| compound | space group | system | functional | remark | result | expt. |
|---|---|---|---|---|---|---|
| NiAl4Pb | P4/mmm, #123 | - | PET-OMat-S (machine-learned potential) | - | heat of formation -0.1 eV/atom | - |
| TlNbOBr4 | C2 | at 1 GPa | RS-DDH | - | calculated E_gap 2.0 eV | - |
| NaIn3P2Te2 | P-4m2, #115 | -3% (001) biaxial strain | HSE06 | - | calculated smallest direct gap 1.237 eV; elastic strain energy 11.97 meV per atom; average in-plane normal stress (+ tensile, − compressive) -2.114 GPa | - |
| Ba2Au4ZnGaIn2 | C222, #21 | +2% (001) biaxial strain | PBEsol | doubtful | near-Fermi-level density of states (DOS, window half-width ≈ 0.2 eV) 0.534 states/eV per atom | - |
| LuTeF | R-3m, #166 | - | PET-MAD-S 1.6 (machine-learned potential) | - | volume per atom 23 A^3/atom | - |
| Sr2CaTe3 | P-3m1, #164 | - | PBEsol | - | elastic Debye temperature θD 220.9 K | - |
| La2Pt | I4/mcm, #140 | - | MS0 | - | volume per atom 29 A^3/atom | - |
| Zr3In3Al2 | P-62m, #189 | - | vdW-DF3-opt2 | - | near-Fermi-level density of states (DOS, window half-width ≈ 0.2 eV) 0.641 states/eV per atom | - |
| In4NP2Sb | P3m1, #156 | - | r2SCAN | - | ρ_calc 5.432 g/cm^3; average nearest-neighbor distance 2.444 Å; lattice constant a 4.110 Å; length of lattice vector c 13.73 Å; average distance from the In site to its first coordination shell 2.524 Å | - |
| Ag3As11 | Cm, #8 | +1% (001) biaxial strain | PBEsol | - | calculated smallest direct gap 0.590 eV | - |
| NiCuSb2 | P-3m1, #164 | - | PBEsol | - | lattice constant a 4.043 Å; length of lattice vector c 5.054 Å; ρ_calc 8.488 g/cm^3; average nearest-neighbor distance 2.566 Å | a = 4.051, c = 5.138 Å (diffraction) |
| PtAu3 | P-6m2 | - | optB88-vdW | - | volume per atom 17 A^3/atom | - |
| LaGd2In | P4/mmm, #123 | - | r2SCAN | not the ground state; without LO-TO splitting | highest optical phonon frequency at Γ 116 1/cm | - |
| BaNiRuGe2 | F222, #22 | - | HSEsol | - | near-Fermi-level density of states (DOS, window half-width ≈ 0.4 eV) 0.242 states/eV per atom | - |
| CaAgZnAl2 | Imm2 | - | AM05 | - | heat of formation -0.2 eV/atom | - |
| CsBe4P3 | P4/mmm, #123 | - | PBEsol | - | CBM effective mass 0.35 m_0 | - |
| Pt5Cd | P4/mmm, #123 | - | PBEsol | - | elastic tensor component C33 309.6 GPa; elastic tensor component C44 75.12 GPa; Voigt-Reuss-Hill Poisson ratio ν_VRH 0.381; aggregate compressional wave velocity VP 4.083 km/s; polycrystalline shear wave velocity 1.791 km/s; elastic Debye temperature θD 241.3 K | - |
| CrB-type vanadium monoboride | - | - | WC | without LO-TO splitting | highest optical phonon frequency at Γ 794 1/cm | - |
| MgZr3Ir2NiAl2 | Amm2, #38 | - | PET-OMat-S (machine-learned potential) | without LO-TO splitting | highest optical phonon frequency at Γ 310 1/cm | - |
| carbon dioxide | P42/mnm, #136 | under 6 GPa pressure | LDA | without LO-TO splitting | highest optical phonon frequency at Γ 2398 1/cm | CO2 (alpha-CO2 (cubic), Pa-3): highest zone-centre phonon = 2344 cm⁻¹ (film, 65 K, infrared transmission spectroscopy) |
| CsRb3K2As2 | P3m1, #156 | under 3 GPa pressure | r2SCAN | - | lowest optical phonon frequency at Γ (imaginary shown as negative) 40.53 1/cm | - |
| In2GaBSb2P2 | Pmm2, #25 | - | HISS | - | volume per atom 24 A^3/atom | - |
| Ba3Sr3As4P2 | P-62m, #189 | - | r2SCAN | - | elastic tensor component C13 25.97 GPa; elastic tensor component C33 70.48 GPa; elastic tensor component C44 26.37 GPa; Voigt-Reuss-Hill Poisson ratio ν_VRH 0.266; aggregate compressional wave velocity VP 4.019 km/s; polycrystalline shear wave velocity 2.269 km/s | - |
| RbKAlF5 | Pmmm, #47 | under +4.5% shear between [010] and [100] | PBEsol | - | static dielectric constant κ 6 | - |